First-principles data

1. Sc2AuGaGe2 in Pmm2, #25: vdW-DF formation energy per atom -0.44 eV atom⁻¹
2. wurtzite GaP in P63mc, +2.4% uniaxial strain along [11-20], other dimensions held: DFT-PBEsol (remark: without LO-TO splitting) ω_max(Γ) 359 cm^-1 [experimental value: unstrained GaP (zincblende, F-43m): highest zone-centre phonon = 365 cm⁻¹ (quoted experimental phonon frequency)]
3. cubic SrTiO3, +4.5% biaxial strain in the (001) plane: r2SCAN+D3(BJ) computed electronic band gap 2.06 eV [experimental value: unstrained SrTiO3 (cubic perovskite, Pm-3m): band gap = 3.2 eV]
4. In3Ga2AlP6 in P3m1, #156, +1.2% biaxial strain in the (0001) plane: DFT-PBEsol perpendicular strain ε⊥ along the (0001) normal -0.573 %
5. HfZrSe3Te, 2D sheet: DFT-PBEsol (remark: doubtful) average DOS within approximately ±0.2 eV of the Fermi level 0.143 states/eV per atom
6. SbAs in R3m, +4.5% shear strain between [11-20] and [0001]: DFT-PBEsol lowest zone-center optical phonon frequency (negative if imaginary) 103.0 cm^-1
7. In6PAs5 in P3m1, #156: PET-OMAD-S (machine-learned potential) (remark: without LO-TO splitting) ω_max(Γ) 310 cm^-1
8. Ge4SSeTe2 in Cm: rev-vdW-DF2 electron band mass 0.25 m₀